First-principles data

| crystal | space group | system | method | remark | result | measured |
|---|---|---|---|---|---|---|
| intermetallic Mg5Zn | P-62m | - | PET-OMat-S (machine-learned potential) | - | E_form 0.0 eV per atom | - |
| Co3Ir | Pm-3m | - | DFT-PBEsol | - | net magnetic moment μ 0.9 μ_B/atom | - |
| (100)-oriented perovskite CrYO3 surface | - | film 11.0 angstroms in thickness | PBE+U | not the ground state | maximum local spin moment 2.902 Bohr magnetons | - |
| MgGeN2 | R-3m | - | DFT-PBE | - | calculated lowest direct band-gap energy E_dir 2.875 eV | MgGeN2 (Pna21): band gap 4.28 eV (film, optical transmittance) |
| Ca2PbF6 (calcium lead fluoride) | P-3m1 | (10-10) face, film 3.5 angstroms in thickness | RPBE | - | calculated lowest direct band-gap energy E_dir 4.458 eV | - |
| CoAg | R-3m | (11-20) surface, 9.5 Å film | DFT-PBE | - | net magnetic moment μ 0.9 μ_B/atom | - |
| wurtzite GaN | - | neutral missing gallium atom, supercell size: 36 atoms, chemical potential limit: Ga-rich | PET-OMat-S (machine-learned potential) | - | E_f 7.2 eV | - |
| HfZrSi2 (hafnium zirconium silicide) | Pmn2_1 | neutral missing hafnium atom, cell size N_atoms = 32 | DFT-PBEsol | - | mean outward relaxation of the nearest neighbours around the defect -0.078 Å; largest host-atom relaxation distance 0.115 Å | - |
| 1T-TaS2 | P-3m1 | sheet, 2 layers | DFT-r2SCAN | - | work function Φ 5.1 eV | TaS2 (P-3m1): work function 5.2 eV |
| (0001)-oriented A-type Y2O3 surface | - | film 11.8 angstroms in thickness | DFT-PBE | - | mean distance to the closest neighbouring atom 2.279 Å; distance between the top and bottom atomic planes of the slab 10.13 Å; minimum interatomic distance 2.201 Å | - |
| intermetallic CoNi4 | C2/m | - | DFT-PBEsol | - | minimum interatomic distance 2.436 Å | - |
| diaspore (HAlO2) | Pnma | (010) surface, 5.7 Å film | DFT-PBE | doubtful: it includes the strain energy of another functional's geometry | surface energy 1.4 J/m2 | HAlO2 (boehmite, Cmcm): mean surface energy 0.5 J/m² (surface enthalpy) |
| (11-20)-oriented Sn2GeSi surface | P3m1 | slab thickness 4.3 Å, H-passivated | DFT-PBE | - | slab thickness between the outermost non-H nuclei 2.303 Å; smallest separation between two non-hydrogen atoms 2.415 Å | - |
| spinel Ge3N4 | - | silicon incorporated on the germanium sublattice (4-fold site), on 1 of 12 sublattice sites | PBE0@PBE | - | calculated maximum gap around the Fermi energy 3.951 eV; calculated gap between the highest occupied and lowest unoccupied levels 3.951 eV | - |
| NbSiC2 | R3m | neutral silicon on the carbon site (next to 3 Nb and 1 Si), cell size N_atoms = 28 | DFT-r2SCAN | - | electronic density of states near the Fermi level (within about 0.4 eV) 0.353 states/eV per atom | - |
| HfTiO4 (hafnium titanium oxide) | P2_1 | - | SevenNet-l3i5 (machine-learned potential) | - | E_form -3.2 eV per atom | HfTiO4 (orthorhombic alpha-PbO2 type, disordered, Pbcn): formation enthalpy -2034 kJ/mol (powder, 298 K, oxide-melt solution calorimetry with tabulated oxide enthalpies) |
| Mg3Cd | - | (0001) film, about 10 Å thick, with Pd for the outermost Cd | optB86b-vdW | - | work function Φ 4.0 eV | - |
| InOBr | Pmmn | - | r2SCAN+rVV10 | doubtful | harmonic average of the effective mass of holes over crystal directions 0.757 m0 | - |
| MgCdZnO3 (magnesium cadmium zinc oxide) | P3m1 | (11-20) face, film 6.3 angstroms in thickness | DFT (LDA) | doubtful: it includes the strain energy of another functional's geometry | surface energy 1.6 J/m2 | - |
| BaCd3O4 (barium cadmium oxide) | Pm-3m | - | MACE-MPA-0 (machine-learned potential) | - | E_form -1.3 eV per atom | - |
| (100)-oriented TaTiGe2Si2 surface | C2 | film 6.4 angstroms in thickness | WC | - | electronic density of states near the Fermi level (within about 0.2 eV) 0.553 states/eV per atom | - |
| romarchite (SnO) | - | 2D sheet, 2 monolayers | vdW-DF-cx | - | ionization potential (IP) 4.4 eV | SnO (P4/nmm): ionisation energy 4.65 eV (film, p-type, measured in air, photoelectron spectroscopy in air) |
| (100)-oriented Cd3STe2 surface | I-4m2 | film 9.1 angstroms in thickness | HSE06@PBE | - | calculated lowest direct band-gap energy E_dir 1.823 eV | - |
| Mg6S4TeSe | P3 | silver incorporated on the magnesium sublattice (next to 4 S), doped with 16.7% silver | DFT-PBE | - | calculated maximum gap around the Fermi energy 2.421 eV; calculated gap between the highest occupied and lowest unoccupied levels 0.000 eV | - |
| SnSe2 (tin selenide) | I-42d | (110) face, film 8.2 angstroms in thickness | HSE06@PBE | - | calculated lowest direct band-gap energy E_dir 2.014 eV | bulk SnSe2 (CdI2 type, P-3m1): smallest direct gap 1.62 eV (single crystal, 300 K, forbidden direct transitions, optical absorption edge) |
| MgPb3I8 | P2/m | sheet, 1 layer | PBEsol+D3 | - | electron effective mass 0.28 m0 | - |
| Co2B (cobalt boride) | I4/mcm | - | DFT-PBE | - | net magnetic moment μ 0.7 μ_B/atom | net moment 0.54 μB/atom (at a low temperature, by magnetometry, on a single crystal) |
| TaP (tantalum phosphide) | P-6m2 | (11-20) face, film 9.9 angstroms in thickness | DFT-PBEsol | - | surface energy 2.9 J/m2 | - |
| Ta3NbS8 (tantalum niobium sulfide) | - | 2D sheet | DFT-PBEsol | - | mean distance to the closest neighbouring atom 2.456 Å; z_max − z_min of the atomic positions 3.132 Å; unit cell dimension a 6.600 Å; Ta–neighbour distance averaged over the 6 closest atoms 2.459 Å; Nb–neighbour distance averaged over the 6 closest atoms 2.466 Å | - |
| (11-20)-oriented hexagonal-diamond Ge surface | - | slab thickness 8.0 Å, H-passivated | HSEsol | - | ionization potential (IP) 5.1 eV | - |
| wurtzite GaAs | P63mc | (10-10) surface, 3.5 Å film | DFT-PBEsol | - | mean distance to the closest neighbouring atom 2.424 Å; distance between the top and bottom atomic planes of the slab 1.838 Å; minimum interatomic distance 2.424 Å | - |
| beta-GaLiO2 | - | - | SevenNet-l3i5 (machine-learned potential) | - | E_form -2.0 eV per atom | - |